When Sc2Ir5Ge [Pbam] is calculated with r2SCAN, the average volume per atom is 15.0 A^3/atom.
When ScOBr [Pnma] is calculated with r2SCAN+rVV10, the average volume per atom is 21.4 A^3/atom. Experimentally, ScOBr (Pmmn) has a volume of 20.36 Å³/atom (293 K, diffraction).
We ran r2SCAN on KTi2SbO6 [P-3] and found that its average volume per atom is 15.2 A^3/atom.
When Cu4Ti11S24 [R-3] is calculated with HSE06, the average volume per atom is 18.7 A^3/atom.
When V2W3O14 [Pmmn] is calculated with r2SCAN+U, the average volume per atom is 13.3 A^3/atom.
We ran r2SCAN on SnTa2O6 [P2/c] and found that its average volume per atom is 14.6 A^3/atom. In experiments on SnTa2O6 (Cc), the volume is 12.85 Å³/atom (diffraction).
When Co3B4 [P-4m2] is calculated with r2SCAN, the average volume per atom is 7.6 A^3/atom.
When Dy2Ni2Pb [P4/mbm] is calculated with PBEsol, the average volume per atom is 19.5 A^3/atom.
We ran r2SCAN on MoN [P-6m2] and found that its average volume per atom is 10.0 A^3/atom. Experiment gives MoN (P63mc) a volume of 10.01 Å³/atom (diffraction).
We ran HSE06 on PbLa2Ti4O12 [I4/mmm] and found that its average volume per atom is 12.3 A^3/atom.
When BiTa7O19 [P-6c2] is calculated with r2SCAN, the average volume per atom is 12.5 A^3/atom. As measured, it has a volume of 12.43 Å³/atom (diffraction).
When Li2Te [P4/nmm] is calculated with r2SCAN, the average volume per atom is 21.6 A^3/atom. Experiment gives Li2Te (Fm-3m) a volume of 22.93 Å³/atom (diffraction).
We ran r2SCAN+rVV10 on K2CdZnP2 [Pmma] and found that its average volume per atom is 25.5 A^3/atom.
When ZrSn2Se4 [R-3m] is calculated with r2SCAN+rVV10, the average volume per atom is 27.7 A^3/atom.
We ran r2SCAN+rVV10 on YBeGe2 [Cmcm] and found that its average volume per atom is 17.6 A^3/atom.
We ran r2SCAN on BaZnClF3 [Cmc21] and found that its average volume per atom is 17.1 A^3/atom.
We ran PBEsol on SnC2Sb3 [P3m1] and found that its average volume per atom is 24.0 A^3/atom.
We ran r2SCAN on Ta3MnFe8Al4 [Pm-3m] and found that its average volume per atom is 12.3 A^3/atom.
We ran r2SCAN+rVV10 on TlAgBi2Te4 [R-3m] and found that its average volume per atom is 31.8 A^3/atom.
We ran PBEsol on LiMgGa10O16 [C222_1] and found that its average volume per atom is 10.2 A^3/atom.
When Sc2O2S [P-3m1] is calculated with HSE06, the average volume per atom is 13.4 A^3/atom. As measured, Sc2O2S (P63/mmc) has a volume of 13.43 Å³/atom (diffraction).
When Pb2MnO4 [P-42_1c] is calculated with r2SCAN+U, the average volume per atom is 15.3 A^3/atom. Experiment gives it a volume of 14.98 Å³/atom (diffraction).
When GaI [Cmcm] is calculated with r2SCAN+rVV10, the average volume per atom is 34.7 A^3/atom.
When Zn2InPS2 [P3m1] is calculated with r2SCAN+rVV10, the average volume per atom is 21.6 A^3/atom.
When Tl2Ca2O5 [Cmcm] is calculated with r2SCAN, the average volume per atom is 14.0 A^3/atom.
We ran r2SCAN on SrZrSb [P4/nmm] and found that its average volume per atom is 29.6 A^3/atom.
When KLa2Ga3Ge5As4O2 [Pm] is calculated with HSE06, the average volume per atom is 22.8 A^3/atom.
When Nb4BAs3 [P63/mmc] is calculated with PBEsol, the average volume per atom is 15.8 A^3/atom.
When Bi2MnO4 [P4/ncc] is calculated with r2SCAN+U, the average volume per atom is 16.2 A^3/atom.
We ran r2SCAN on K2C8Br [R-3m] and found that its average volume per atom is 17.2 A^3/atom.
We ran r2SCAN on Sb5Te4 [P-3m1] and found that its average volume per atom is 32.3 A^3/atom.
We ran r2SCAN on Ag2InAlSe4 [I-4] and found that its average volume per atom is 26.3 A^3/atom.